compound  space group  system  theory  result  experimental value
Ni4SiP  Pnma  -  r2SCAN meta-GGA  energy of the cheapest swap of two unlike atoms 2.85 eV  -
scheelite-type HfSiO4  I41/a  -  r2SCAN+rVV10  formation energy -3.45 eV per atom  HfSiO4 (I41/amd): formation enthalpy = -2050 kJ/mol (powder, 298 K, drop solution calorimetry)
PdAs₂O₆  P3̄1m, #162  -  GGA-PBEsol  bulk modulus 163 GPa  -
Nb8Rh  I4/mmm  (310) surface  r2SCAN meta-GGA  surface energy 2.60 J/m²  -
AlNi₄Fe₃  I4/mmm, #139  -  r2SCAN meta-GGA  magnetic moment 1.38 μB per atom  -
Cs2NiO2  I4/mmm  (101) surface  r2SCAN+U  surface energy 0.28 J/m²  -
(111) Ga₆Sr₅O₁₄ surface  Cmc2₁, #36  -  r2SCAN meta-GGA  surface energy 0.97 J/m²  -
Pb8Zr7MoO24  Pm-3m  -  r2SCANh  density 8.15 g/cm³  -